Simulation summary

orthorhombic O3Se3Sr2Ti2 [Cmmm, #65], P = 3 GPa by PET-MAD-S 1.6 (machine-learned potential) -> cell volume per atom 17.8 Å3/atom
trigonal GeO8Si2Sn [P3, #143], P = 8 GPa by MACE-MPA-0+D3(BJ) (machine-learned potential) -> cell volume per atom 15.8 Å3/atom
monoclinic N3Nb2Ta [C2/m, #12] by PBEsol -> cell volume per atom 10.4 Å3/atom
tetragonal niobium(III) nitride [I41md, #109], (100) plane strained biaxially by -1% by PBE -> cell volume per atom 10.8 Å3/atom; vs measured: unstrained NbN (Fm-3m): volume = 10.52 Å³/atom (diffraction)
NaCl-type baria by PBE -> cell volume per atom 21.6 Å3/atom
Ag5CuSn2 [P21/m] by PET-OMat-S (machine-learned potential) -> cell volume per atom 18.7 Å3/atom
zinc-blende CuCl [F-43m], started as zinc blende by PBEsol+D3(BJ) -> cell volume per atom 18.3 Å3/atom; vs measured: volume = 19.90 Å³/atom (diffraction)
monoclinic lutetium orthotantalate [Pc, #7] by SevenNet-0 (machine-learned potential) -> cell volume per atom 12.3 Å3/atom; vs measured: LuTaO4 (P2/c): volume = 11.92 Å³/atom (diffraction)
hexagonal AsMnRu [P-62m, #189] by LAK -> cell volume per atom 15.3 Å3/atom; vs measured: volume = 14.76 Å³/atom (diffraction)
orthorhombic hafnium titanate [Pmn21, #31] by PBE -> cell volume per atom 19.0 Å3/atom
In2SSe2 [P-3m1], -1% biaxial strain in the (0001) plane by LDA -> cell volume per atom 23.6 Å3/atom
rhombohedral GeSi9 [R3m, #160], ε_[1-100] = -1%, uniaxial by Tersoff (force field) -> cell volume per atom 20.2 Å3/atom